- NbGe<sub>2</sub> (Fddd, #70): DFT-r2SCAN (remark: without LO-TO splitting) ω<sub>max</sub>(Γ) 277 1/cm
- AgSbF<sub>6</sub> (R-3, #148), at a pressure of 12 GPa: AK13 one-third of the trace of the high-frequency dielectric tensor 2.423, directionally averaged long-wavelength refractive index 1.556
- NaFe<sub>2</sub>IO<sub>6</sub> (R3, #146): DFT-r2SCAN (remark: doubtful) average electron effective mass 5.59 m_e
- Mn2CoIn (F-43m): DFT-r2SCAN (remark: not the ground state) unit-cell parameter a 6.171 angstrom, mass density 8.018 g/cm^3, nearest-neighbor distance averaged over all atoms 2.672 angstrom; vs lab value: a = 6.142 Å (polycrystal, powder XRD)
- CoGe<sub>2</sub> (Cmce, #64), (001)-plane biaxial strain: +0.75%: OFR2 electronic DOS in a window of about ±0.4 eV centered on the Fermi energy 0.445 states/eV per atom
- Zr<sub>3</sub>TiN<sub>4</sub>O<sub>2</sub> (Cm, #8): DFT-PBEsol (remark: doubtful) average electron effective mass 1.13 m_e
- K<sub>4</sub>SSe (C2/m, #12), keeping the Tl<sub>4</sub>SSe lattice: rVV10 nearest-neighbor distance averaged over all atoms 2.950 angstrom, mean distance between the potassium site and the 3 closest atoms 2.991 angstrom
- Cs2NaRhF6 (Fm-3m), +4.5% biaxial strain in the (001) plane, other dimensions held: PBEsol+DMFT highest long-lived on-site d-electron moment in the paramagnetic (PM) phase 0.033 μ_B, largest instantaneous d-shell magnetic moment 0.788 μ_B
- NbWMo<sub>4</sub> (Cmm2, #35): DFT-PBEsol wavenumber of the lowest-lying optical phonon at the Brillouin zone centre (negative if imaginary) 68.45 1/cm, electron-phonon coupling constant λ 0.318, conduction-electron mean free path at 300 K 14.37 nm
- SiGe (P-4m2), +3% uniaxial strain along [100], other dimensions held: DFT (LDA) total energy per atom referenced to zero strain 9.519 meV atom⁻¹, uniaxial stress (tension positive) 4.742 GPa
- LiAuF<sub>4</sub> (I4/mcm, #140): DFT-PBEsol calculated band gap 1.87 eV
- InGaTe<sub>2</sub> (P3m1, #156), (0001)-plane biaxial strain: +2.4%: r2SCAN+D3(BJ) (remark: without LO-TO splitting) ω<sub>max</sub>(Γ) 241 1/cm
- MgMoO<sub>4</sub> (I4<sub>1</sub>/amd, #141): DFT-PBEsol cell volume per atom 12.5 A^3/atom; vs lab value: MgMoO4 (C2/m): volume = 13.23 Å³/atom (293 K, diffraction)
- Cd<sub>4</sub>HgSe<sub>5</sub> (I-4, #82): PET-OMAD-S (machine-learned potential) elastic stiffness coefficient c<sub>44</sub> 21.97 GPa, isotropic Poisson ratio (VRH) 0.368, polycrystalline longitudinal elastic wave velocity v<sub>l</sub> 3.401 km/s, v<sub>t</sub> (polycrystal) 1.555 km/s, Debye temperature from elastic constants 171.3 K
- MgTiRu<sub>2</sub> (P4/mmm, #123), keeping the MgVRu<sub>2</sub> lattice: rSCAN electronic DOS in a window of about ±0.2 eV centered on the Fermi energy 0.867 states/eV per atom, Fermi-surface average of v<sub>F</sub> 4.211 10⁵ m/s
- W<sub>2</sub>AlNi (Pmm2, #25), keeping the W<sub>2</sub>IrNi lattice: DFT-HSE06 calculated band gap 0.00 eV
- SrMgS<sub>2</sub>O<sub>8</sub> (R-3, #148), (0001)-plane biaxial strain: +1.5%: DFT-HSE06 wavenumber of the lowest-lying optical phonon at the Brillouin zone centre (negative if imaginary) 73.97 1/cm
- Cu<sub>2</sub>CdSiS<sub>4</sub> (Pc, #7): DFT-HSE06 mass density 4.200 g/cm^3, nearest-neighbor distance averaged over all atoms 2.234 angstrom, unit-cell parameter a 6.285 angstrom, unit-cell parameter b 6.605 angstrom, c 9.803 angstrom, angle β between the conventional lattice vectors a and c 129.7 °; vs lab value: Cu2CdSiS4 (orthorhombic, Pmn21): density = 4.27 g/cm³ (X-ray density)
- CaAg<sub>2</sub>GeS<sub>4</sub> (I222, #23): DFT-HSE06 formation enthalpy -0.79 eV atom⁻¹
- MnNi<sub>3</sub>Ga<sub>2</sub> (P-3m1, #164), (0001)-plane biaxial strain: +0.75%: DFT-r2SCAN (remark: without LO-TO splitting) ω<sub>max</sub>(Γ) 267 1/cm
- ilmenite NiTiO3 (R-3): SCAN+rVV10 (remark: not the ground state) magnetic moment 0.40 μB/atom; vs lab value: saturation moment per atom = 0.446 μB (in a saturating field, 1.5 K, pulsed-field magnetisation)
- SnBiO2Cl (I4mm), on the lattice of SnBiO2Br: rev-vdW-DF2 calculated E<sub>g</sub>^dir 1.730 eV
- Pt<sub>4</sub>NiPd<sub>3</sub>Si<sub>4</sub> (I-42m, #121): PET-OMat-S (machine-learned potential) B<sub>0</sub> 190 GPa
- SrCu2P (I-4m2): PET-OMat-S (machine-learned potential) (remark: without LO-TO splitting) ω<sub>max</sub>(Γ) 308 1/cm